With DFT-PBE, we obtain for a neutral P antisite on the Ga site (PGa) (site 1 of 3) in ordered In₀.₅Ga₀.₅P [#156] (periodic cell with 36 atoms) a mean outward relaxation of the nearest neighbours around the defect of 0.026 angstrom and a largest displacement magnitude among host-lattice atoms of 0.138 angstrom.

With DFT-PBE, we obtain for a (10-10) slab of gallium(III) nitride (film thickness 13.8 Å) an EA of 4.03 eV. In the lab, the (10-10) surface of GaN (P63mc) shows an electron affinity of 4.06 eV ((10-10) face, scanning tunnelling spectroscopy in vacuum).

With DFT (LDA), we obtain for CrVP₂ [#44] a calculated E_gap of 0.00 eV.

With hybrid DFT (HSE06), we obtain for a (0 0 1) slab of insoluble anhydrite (calcium sulphate) (film thickness 14.0 Å) a VBM depth below vacuum of 8.36 eV.

Calculations on PdNiGeSi [Pmn21] with DFT (r2SCAN) yield an average volume per atom of 14.1 Å³ per atom.

Calculations on RbSrAu10 [P6/mmm] with SevenNet-0 (machine-learned potential) yield an average volume per atom of 22.6 Å³ per atom.

With rev-vdW-DF2, we obtain for a 2D form of NbS₂Cl₂ [#12] (1 monolayer) a cleavage energy of 0.27 J/m2.

Calculations on AlBN₂ [#8] with SevenNet-0 (machine-learned potential) yield an average volume per atom of 9.2 Å³ per atom.

With vdW-DF, we obtain for a 2D form of MoSn₂S₆ [#12] (1 monolayer) a formation enthalpy of -0.45 eV per atom.

With DFT-PBE, we obtain for a (10-10) slab of NiAs-type SnCu (film thickness 7.3 Å) (remark: doubtful) a DOS within ~0.2 eV of E_F of 0.515 states/eV per atom.

Calculations on Hf-site W (WHf) in ordered Hf₀.₅Ti₀.₅Si [#11] (25% W-doped) with DFT-PBEsol yield a DOS within ~0.4 eV of E_F of 0.428 states/eV per atom.

Calculations on a neutral O interstitial (Oᵢ) in corundum-type gallium(III) oxide (40-atom simulation cell, Ga-rich chemical potentials) with DFT (LDA) (remark: doubtful: it includes the strain energy of another functional's geometry) yield a formation energy of 5.92 eV.